Simulation summary

1. Co2NdP2 (space group I4/mmm, #139): r2SCAN meta-GGA formation enthalpy -1.0 eV atom⁻¹
2. Zn4Pt2U (space group P42/mnm, #136), (2 1 1) facet: r2SCAN meta-GGA vacuum work function 4.1 eV
3. ZnCd2Te3 (space group Cc, #9): G0W0 with spin-orbit coupling theoretical bandgap 1.7 eV
4. In2SbAs (space group P-4m2): r2SCAN+rVV10 relative area of the {001} form in the equilibrium morphology 1 %
5. pyrochlore V2Lu2O7: r2SCAN meta-GGA crystal density 7.72 g/cc, energy relative to the most stable decomposition products 45 meV per atom, cohesive energy 6.66 eV atom⁻¹
6. In2CaO4 (space group Fd-3m, #227): HSE06 hybrid DFT formation enthalpy -2.0 eV atom⁻¹
7. In2Fe3Mn4 (space group P-1, #2), (0 1 -1) facet: r2SCAN meta-GGA specific surface energy 1.4 J m⁻²
8. Ba3TlN (space group C2/m), (100) surface: r2SCAN meta-GGA vacuum work function 2.5 eV
9. Cd4Al6O12Te (space group I-43m), (210) surface, against: InP: HSE06, as a correction to r2SCAN+rVV10 ionisation energy calculated with HSE06 7.58 eV, HSE06 electron affinity 3.66 eV
10. Bi2TeS2 (space group R3m, #160): r2SCAN+rVV10 formation enthalpy -0.4 eV atom⁻¹
11. BaPdZn (space group P63/mmc): DFT-LDA mean atomic volume 24 Å³ per atom
12. olivine-type SnCa2S4, V_S[0]: r2SCAN meta-GGA ΔM_tot per vacancy 0.00 Bohr magnetons
13. Zn11Sr (space group I41/amd, #141): r2SCAN meta-GGA mean atomic volume 16 Å³ per atom [experiment: volume = 16.61 Å³/atom (298 K, diffraction)]
14. PbIBr (space group Pnma, #62): HSE06 hybrid DFT theoretical minimum direct band gap 3.45 eV, theoretical band gap with SOC 2.49 eV
15. In6TeO12 (space group R-3), (0001) surface: G0W0 from r2SCAN, with the vacuum from r2SCAN electron affinity from one-shot GW 5.33 eV, ionisation potential of the most stable crystal face from one-shot GW 8.53 eV
16. Ga3InN4 (space group Cm, #8), Ru_Ga: the study of a defect (r2SCAN, against HSE06's band edges, with one trapped carrier's self-interaction removed) defect formation enthalpy at mid-gap E_F under the growth conditions most favourable to the defect 3.14 eV, E_form (lowest-energy defect site, midgap E_F, growth conditions favouring the defect) 3.14 eV
17. BiGdS3 (space group Pnma, #62): r2SCAN meta-GGA mean atomic volume 24 Å³ per atom
18. Zr3Si (space group P42/n, #86), rhodium dissolved at low concentration: r2SCAN meta-GGA heat of solution of rhodium on the silicon sublattice -1.30 eV, E_sol(Rh_Si) at the solubility limit 0.47 eV, volume change per Rh atom substituting for Si 0.9 Å³, binding energy between a vacancy and substitutional rhodium on the silicon site 0.18 eV
19. AgLuSb2 (space group P4/nmm, #129), (1 1 1) facet: r2SCAN meta-GGA vacuum work function 4.3 eV
20. NiSr2Si (space group Cmcm, #63): r2SCAN meta-GGA magnetic moment 0.0 μ_B/atom
21. CaAlSiO4F (space group C2/c): r2SCAN meta-GGA self-trapped hole (STH) level above E_v 2.40 eV, E_ST (hole) 0.906 eV
22. In3Se2S2 (space group R-3m, #166): r2SCAN+rVV10 formation enthalpy -0.7 eV atom⁻¹
23. Mn2CaF6 (space group P-31m, #162), ion: F, by: vacancy, directions: 3: a search for hops corrected in HSE06 (with a learned potential, which alone relaxed some or all structures) (remark: here with no correction for the supercell's size) F vacancy migration barrier for 3D diffusion (HSE06) 0.63 eV
24. Al3PtZr2 (space group R-3m, #166), (12-32) facet: r2SCAN meta-GGA specific surface energy 2.0 J m⁻²